First-principles data

r²SCAN+rVV10 predicts that Cl substituting for Br (ClBr) (site 2 of 2) in CaH2PbO2Br2 (Cm) (site fraction 1/8) has a calculated largest spacing between adjacent energy levels near the Fermi level of 3.680 eV and a calculated highest occupied to lowest unoccupied eigenvalue gap of 3.680 eV.
DFT (PBEsol) predicts that Te substituting for Se (TeSe) (site 1 of 2) in ordered BaS0.25Se0.75 (Pmmm) (16.7% Te substitution) has a calculated largest spacing between adjacent energy levels near the Fermi level of 1.725 eV and a calculated highest occupied to lowest unoccupied eigenvalue gap of 1.725 eV.
r²SCAN+rVV10 gives HfSnS2Se2 (P3m1) a calculated largest spacing between adjacent energy levels near the Fermi level of 0.801 eV and a calculated highest occupied to lowest unoccupied eigenvalue gap of 0.801 eV.
In the lab, Pb3O4 (P42/mbc) shows a band gap of 2.1 eV (powder, optical). PBE0 gives trilead tetraoxide (Pbam) a calculated largest spacing between adjacent energy levels near the Fermi level of 2.707 eV and a calculated highest occupied to lowest unoccupied eigenvalue gap of 2.707 eV.
PBE0@PBE predicts that W2Mo2Se3Te5 (P3m1) has a calculated largest spacing between adjacent energy levels near the Fermi level of 1.743 eV and a calculated highest occupied to lowest unoccupied eigenvalue gap of 1.743 eV.
rVV10 predicts that neutral O at an interstitial site (O_i) in In3Ga5Se4S4 (P1) (32 atoms per supercell) has a calculated largest spacing between adjacent energy levels near the Fermi level of 0.435 eV and a calculated highest occupied to lowest unoccupied eigenvalue gap of 0.435 eV.
MS-B86bl gives a neutral As vacancy (VAs) in a sheet of Sb3AsS6 (40 atoms per supercell) a calculated largest spacing between adjacent energy levels near the Fermi level of 1.106 eV and a calculated highest occupied to lowest unoccupied eigenvalue gap of 0.000 eV.
HISS predicts that a neutral O vacancy (2-fold site) in TlAlMo2O8 (P-3m1) (36-atom cell) (remark: doubtful) has a calculated largest spacing between adjacent energy levels near the Fermi level of 2.781 eV.
r2SCAN meta-GGA predicts that Cs substituting for Rb (CsRb) (site 2 of 2) in Rb2Po3 (Cc) (site fraction 1/12) has a calculated largest spacing between adjacent energy levels near the Fermi level of 0.399 eV and a calculated highest occupied to lowest unoccupied eigenvalue gap of 0.399 eV.
HSE06 hybrid DFT predicts that Bi substituting for Sb in Sn2Sb2Te5 (P-3m1) (1 in 8) has a calculated largest spacing between adjacent energy levels near the Fermi level of 0.557 eV and a calculated highest occupied to lowest unoccupied eigenvalue gap of 0.557 eV.
DFT (PBEsol) gives a neutral Te vacancy (VTe) (next to 3 Hg and 1 Zn) in MgHgZn2Te4 (P3m1) (32 atoms per supercell) a calculated largest spacing between adjacent energy levels near the Fermi level of 0.273 eV and a calculated highest occupied to lowest unoccupied eigenvalue gap of 0.273 eV.
HSE12s predicts that a neutral O vacancy (VO) (site 1 of 3) in lithium manganese borate (P-6) (36 atoms per supercell) (remark: not the ground state) has a calculated largest spacing between adjacent energy levels near the Fermi level of 2.992 eV, a calculated highest occupied to lowest unoccupied eigenvalue gap of 2.992 eV, a total magnetic moment per cell of 30 μB and a maximum atom-resolved spin moment of 4.403 μB.
HSE12 predicts that a neutral Te vacancy (VTe) (site 2 of 2) in Tl2Cu2GeTe4 (Fmm2) (36 atoms per supercell) (remark: doubtful) has a calculated largest spacing between adjacent energy levels near the Fermi level of 0.966 eV and a calculated highest occupied to lowest unoccupied eigenvalue gap of 0.966 eV.
r²SCAN+D3(BJ) predicts that a neutral As-on-P antisite (site 1 of 2) in Ga3P2As (Cc) (36-atom cell) has a calculated largest spacing between adjacent energy levels near the Fermi level of 1.717 eV and a calculated highest occupied to lowest unoccupied eigenvalue gap of 1.717 eV.
SOGGA gives In substituting for Cd (InCd) (site 2 of 3) in Cd3Zn3SeTe5 (P1) (site fraction 1/6) a calculated largest spacing between adjacent energy levels near the Fermi level of 0.254 eV and a calculated highest occupied to lowest unoccupied eigenvalue gap of 0.000 eV.
WC gives W substituting for Cd (WCd) in cadmium indium oxide (I41/amd) (site fraction 1/4) (remark: doubtful: the moment doesn't fit the electron count, so bands are partly filled on this k-mesh) a calculated largest spacing between adjacent energy levels near the Fermi level of 0.725 eV and a calculated highest occupied to lowest unoccupied eigenvalue gap of 0.000 eV.
HSE06 hybrid DFT predicts that In substituting for Zn (InZn) (site 5 of 7) in ordered Cd0.125Zn0.875Te (P3m1) (site fraction 1/21) has a calculated largest spacing between adjacent energy levels near the Fermi level of 1.158 eV, a calculated highest occupied to lowest unoccupied eigenvalue gap of 0.000 eV and a maximum atom-resolved spin moment of 0.237 μB.
HSE12 predicts that FeSeS (P21/c) has a calculated largest spacing between adjacent energy levels near the Fermi level of 2.756 eV and a calculated highest occupied to lowest unoccupied eigenvalue gap of 2.756 eV.
rVV10 predicts that Bi substituting for Hf (BiHf) (site 2 of 3) in Hf3ZrS5Se3 (P3m1) (site fraction 1/9) has a calculated largest spacing between adjacent energy levels near the Fermi level of 0.312 eV and a calculated highest occupied to lowest unoccupied eigenvalue gap of 0.000 eV.
HISS gives Sr substituting for K (SrK) in K2CoS2 (Ibam) (site fraction 1/12) (remark: not the ground state) a calculated largest spacing between adjacent energy levels near the Fermi level of 2.329 eV, a calculated highest occupied to lowest unoccupied eigenvalue gap of 2.329 eV, a total magnetic moment per cell of 17 μB and a maximum atom-resolved spin moment of 2.631 μB.
vdW-DF3-opt2 predicts that Pb5SnS4Se2 (Pm) has a calculated largest spacing between adjacent energy levels near the Fermi level of 0.345 eV and a calculated highest occupied to lowest unoccupied eigenvalue gap of 0.345 eV.
HSE06 hybrid DFT predicts that Sn substituting for Ge (SnGe) (4-fold site) in Ge2TeS2 (Cc) (site fraction 1/12) has a calculated largest spacing between adjacent energy levels near the Fermi level of 2.066 eV and a calculated highest occupied to lowest unoccupied eigenvalue gap of 2.066 eV.
Measurements on undoped Zn4B6O13 (I-43m) find a band gap of 5.71 eV (UV cutoff edge in transmission). HSE12 gives Se substituting for O (4-fold site) in Zn4B6O13 (I-43m) (3.85% Se) a calculated largest spacing between adjacent energy levels near the Fermi level of 5.524 eV and a calculated highest occupied to lowest unoccupied eigenvalue gap of 5.524 eV.
As measured, undoped Bi4Ge3O12 (eulytite, I-43d) has a band gap of 4.1 eV (298 K, approximate value). DFT-LDA gives Ag substituting for Ge in Bi4Ge3O12 (I-43d) (1 in 6) a calculated largest spacing between adjacent energy levels near the Fermi level of 2.401 eV and a calculated highest occupied to lowest unoccupied eigenvalue gap of 0.000 eV.
When undoped HgSe (F-43m) is measured, the band gap is 0.0 eV (zero-gap material). r²SCAN50 predicts that Ni substituting for Hg in cinnabar-type HgSe (P3221) (1 in 12) has a calculated largest spacing between adjacent energy levels near the Fermi level of 3.341 eV and a calculated highest occupied to lowest unoccupied eigenvalue gap of 3.341 eV.
RS-DDH gives a neutral Ta antisite on the Na site (TaNa) in NaBi2TaO6 (R3) (40 atoms per supercell) a calculated largest spacing between adjacent energy levels near the Fermi level of 1.564 eV, a calculated highest occupied to lowest unoccupied eigenvalue gap of 1.495 eV, a total magnetic moment per cell of 2 μB and a maximum atom-resolved spin moment of 0.975 μB.
HSE06 hybrid DFT predicts that Sn substituting for Ge in InGeO3 (P-31m) (1 in 6) has a calculated largest spacing between adjacent energy levels near the Fermi level of 2.572 eV and a calculated highest occupied to lowest unoccupied eigenvalue gap of 2.572 eV.
SOGGA predicts that a neutral Hg vacancy (VHg) in HgGa2S2Se2 (P1) (35 atoms per supercell) has a calculated largest spacing between adjacent energy levels near the Fermi level of 1.132 eV and a calculated highest occupied to lowest unoccupied eigenvalue gap of 1.132 eV.
HSE06 hybrid DFT gives a neutral Sb vacancy (VSb) (site 2 of 2) in Cs4Sb2O5 (Cm) (44 atoms per supercell) (remark: doubtful) a calculated largest spacing between adjacent energy levels near the Fermi level of 1.643 eV.
HSE06 hybrid DFT predicts that Na2MgC2O6 (R-3) has a calculated largest spacing between adjacent energy levels near the Fermi level of 6.552 eV and a calculated highest occupied to lowest unoccupied eigenvalue gap of 6.552 eV.
rMS-RPBEl predicts that Sn substituting for Fe (SnFe) in barium iron tantalate (Fm-3m) (site fraction 1/4) (remark: not the ground state; doubtful: the cells may be in different spin or electronic states, so their differences needn't come from the stated change) has a calculated largest spacing between adjacent energy levels near the Fermi level of 0.825 eV and a calculated highest occupied to lowest unoccupied eigenvalue gap of 0.000 eV.
HSE06+D3(BJ) gives Mo4S5Se2Te (P3m1) a calculated largest spacing between adjacent energy levels near the Fermi level of 0.391 eV and a calculated highest occupied to lowest unoccupied eigenvalue gap of 0.391 eV.